DFT results

According to PET-MAD-S 1.6 (machine-learned potential), LaIrAs (I41md) (+2% biaxial strain in the (100) plane, other dimensions held) has a ΔE vs. the undeformed cell of 13.85 meV per atom and an average in-plane stress (tensile positive) of 4.766 GPa.

According to B3LYP, CN (No. 58) (+0.5% uniaxial strain along [010]) (remark: without LO-TO splitting) has a top zone-centre optical mode of 1358 cm⁻¹. In the lab, unstrained CN (Pbca) shows a highest zone-centre phonon of 2340 cm⁻¹ (20 K, Raman spectroscopy).

At the DFT-PBEsol level, Ti$_{2}$Ru$_{3}$Bi$_{2}$ (No. 160) shows a G$_{VRH}$ of 68.34 GPa, a Young's modulus E in the Hill approximation of 181.2 GPa, a stiffness matrix element C11 of 273.4 GPa, a stiffness matrix element C12 of 133.0 GPa and a stiffness matrix element C13 of 122.0 GPa.

According to MACE-MPA-0+D3(BJ) (machine-learned potential), BiSb3S4Te2 (Cm) (+2% uniaxial strain along [010]) has a ΔE vs. the undeformed cell of 1.482 meV per atom and a stress along the uniaxial loading direction (positive for tension) of 0.910 GPa.

At the PBEsol+D3(BJ) level, Al5P4As (Imm2) shows an average volume per atom of 20.5 Å³/atom.

According to optB88-vdW, W2NbRu2Cu (P4mm) (on the lattice of Ta2NbRu2Cu) has a near-Fermi-level density of states (DOS, window half-width ≈ 0.2 eV) of 1.127 states/eV per atom.

According to GW (G0W0@r2SCAN), KH$_{4}$WNS$_{4}$ (No. 82) has a calculated band-gap energy of 3.91 eV.

At the BEEF-vdW level, Sr2AgSn3 (Cm) shows an average volume per atom of 30.4 Å³/atom.